DFT results

According to PET-OMat-S (machine-learned potential), neutral V_{Cu} (site 1 of 2) in Cu2Yb (P63/mmc, No. 194) (supercell size: 36 atoms, chemical potential limit: Yb-rich) has a defect formation energy of 1.05 eV.
According to r2SCAN, Ni substituting for Mn in MnAl (Pm-3m) (1 in 16) has a density of states within about 0.4 eV of the Fermi level of 0.500 states/eV per atom, a spin polarisation near the Fermi level of -35.81 %, a net spin moment of the cell of 48.52 μB and a largest spin moment on one atom of 3.428 μB.
At the HSE06 level, the (0001) surface of Co2Se3 (R-3c) (10.3 Å film) (remark: doubtful) shows a theoretical band gap of 0.42 eV.
According to r2SCAN, Al4C6HfZr2 (R-3m, No. 166) has a density of states within about 0.4 eV of the Fermi level of 0.145 states/eV per atom.
At the optPBE-vdW level, a neutral Mo vacancy (site 1 of 3) in Ta3Mo3C4 (P4mm) (40-atom cell) shows a density of states within about 0.4 eV of the Fermi level of 0.514 states/eV per atom.
At the PBEsol level, Pb8Pd7 (P2/m, No. 10) shows a volume of 21.6 Å³ per atom.
At the r2SCAN level, CoMn4Ni3 (Im-3m, No. 229) shows a reflectance at 589 nm of 48.64 %, a refractive index at 589 nm of 2.987, an extinction coefficient at 589 nm of 2.715, a refractive index at 193 nm of 0.900 and an extinction coefficient at 193 nm of 1.799.
At the PBEsol level, neutral V_{Ti} in DyGa4Ti2 (I4/mmm, No. 139) (supercell of 28 atoms) shows a mean outward shift of the defect site's first shell of neighbours of -0.029 Å and a largest shift of a host atom of 0.078 Å.
According to r2SCAN+D3(BJ), the (110) surface of CN3Zr4 (P4/mmm, No. 123) (6.9 Å thick layer) has a work function of 2.33 eV.
According to PBEsol+D3(BJ), CdZn2STe2 (P3m1) (remark: doubtful: it includes the strain energy of another functional's geometry) has an energy of formation of -0.32 eV per atom.
When La2Se3 (I-43d) is measured, the band gap is 2.3 eV. According to HSE06, La2Se3 (R-3c, No. 167) has a theoretical band gap of 3.16 eV.
At the r2SCAN level, Ba2FeNbO6 (Fm-3m) (remark: not the ground state) shows a lattice constant a of 8.113 Å.
According to r2SCAN, the (10-10) surface of TaMo2N3 (P-31m) (12.9 Å film) has a theoretical band gap of 0.00 eV.
At the PBEsol level, GaPdPr (Pnma, No. 62) shows a lattice constant a of 6.884 Å, a lattice constant b of 4.472 Å, a lattice constant c of 7.711 Å, a density of 8.870 g/cm³, a mean distance to the nearest neighbour of 2.716 Å and a shortest distance between two atoms of 2.629 Å.
At the r2SCAN level, Mn8Co3NiAl4 (P-43m) shows a net moment of 1.94 μB per atom.
At the HSE06 level, the (110) surface of Mo3Ta (Fm-3m, No. 225) (11.2 Å thick layer) shows a density of states within about 0.2 eV of the Fermi level of 0.568 states/eV per atom.
According to HSE06, the (001) surface of Cu4P2Y (P42/mnm, No. 136) (7.5 Å thick layer) has a theoretical band gap of 0.00 eV.
At the r2SCAN level, a neutral Hf vacancy in HfTi3Si4 (Pmc21) (32-atom cell) shows a density of states within about 0.4 eV of the Fermi level of 0.457 states/eV per atom.
According to GW (G₀W₀@r2SCAN), neutral As_{Al} (site 1 of 3) in AlAsGaSb (P1, No. 1) (supercell of 36 atoms) (remark: doubtful: the step to a band edge, which was taken from another method's bands, may not hold here) has a theoretical widest gap near the Fermi level of 0.648 eV and a theoretical gap between filled and empty levels of 0.648 eV.
According to PBEsol, C2Li3NaO6 (P-3m1, No. 164) has a mean electronic relative permittivity of 2.442, a long-wavelength refractive index (mean over directions) of 1.563 and a birefringence (extraordinary less ordinary index) of -0.172.
At the r2SCAN level, neutral Cu_{i} in F6NaRhSr (P312, No. 149) (relative to the pure elements, supercell of 27 atoms) shows a defect formation energy of 2.05 eV.
At the PET-OMAD-S (machine-learned potential) level, Cd2Hg2MgSe10Zn5 (Pm, No. 6) shows a transverse speed of sound in a polycrystal of 1.822 km/s and an elastic Debye temperature of 208.1 K.
Measurements on Ti3Cu4 (I4/mmm) find an ordered moment of 0.17 μB (single crystal, for Ti, 5 K, single-crystal neutron diffraction). At the r2SCAN level, Ti3Cu4 (I4/mmm) shows a density of states within about 0.4 eV of the Fermi level of 0.476 states/eV per atom, a spin polarisation near the Fermi level of 3.66 % and a largest spin moment on one atom of 0.413 μB.
At the HSE06 level, Se substituting for Te in SnTe2 (Pa-3) (1 in 16) (remark: doubtful: it includes the strain energy of another functional's geometry) shows a substitution energy of -0.10 eV.